DFT results

| Formula | Symmetry | System | Theory | Result | experiment |
|---|---|---|---|---|---|
| cubic tantalum gallium antimonide Ta6GaSb | Pm-3 | - | r2SCAN | cell parameter a 5.224 Å; density 14.88 g/cm^3; ⟨dNN⟩ 2.680 Å | - |
| GaBAs2 | P-4m2 | at 6 GPa | r2SCAN | cell parameter a 3.592 Å; unit-cell parameter c 5.277 Å; density 5.619 g/cm^3; ⟨dNN⟩ 2.177 Å; shortest B–neighbor distance in the first coordination shell 2.119 Å; longest B–neighbour distance in the first coordination sphere 2.119 Å | - |
| GaAl4N2P3 | I-4m2 | -0.8% biaxial strain in the (001) plane | r2SCAN | cell parameter a 3.551 Å; unit-cell parameter c 24.83 Å; density 3.168 g/cm^3; ⟨dNN⟩ 2.116 Å; shortest Ga–neighbor distance in the first coordination shell 2.286 Å; longest Ga–neighbour distance in the first coordination sphere 2.286 Å | - |
| orthorhombic silicon(IV) selenide (SiSe2) | Ibam | at 8 GPa | HSE06+D3 | cell parameter a 5.516 Å; unit-cell parameter b 8.303 Å; unit-cell parameter c 5.629 Å; density 4.793 g/cm^3; ⟨dNN⟩ 2.246 Å; shortest Se–neighbor distance in the first coordination shell 2.246 Å | SiSe2 (Ibam): a = 5.998 Å (structure determination, on the paper's own axes); SiSe2 (Ibam) at ambient pressure: density 3.65 g/cm³ |